DFT results

formula & space group & theory & remark & enthalpy of formation [eV atom⁻¹] & measured \\
\hline
Mg$_{2}$Sc$_{2}$Pd$_{3}$Pt$_{9}$ & Fmm2, No. 42 & BEEF-vdW & doubtful: it includes the strain energy of another functional's geometry & -0.75 & - \\
Pd$_{2}$Si & Fm$\bar{3}$m, No. 225 & r2SCAN & - & -0.62 & Pd2Si (P-62m): formation enthalpy -240 kJ/mol (298 K) \\
Ti$_{2}$Cu$_{7}$ & Fmmm, No. 69 & PET-OMat-S (machine-learned potential) & - & -0.04 & - \\
InGa4As5 & Cm & LDA & doubtful: it includes the strain energy of another functional's geometry & -0.30 & - \\
RuNi5Cu2 & P-6m2 & PET-OMat-S (machine-learned potential) & - & 0.13 & - \\
Cu3Ni2AgIn2 & R3m & r2SCAN & - & 0.08 & - \\
Cu2ZnSnS4 & Fmm2 & r2SCAN & - & -0.58 & Cu2ZnSnS4 (I-4): formation enthalpy -467.6 kJ/mol, or -0.6058 eV/atom \\
Nb2W2S7Te & P3m1 & LDA & doubtful: it includes the strain energy of another functional's geometry & -0.99 & - \\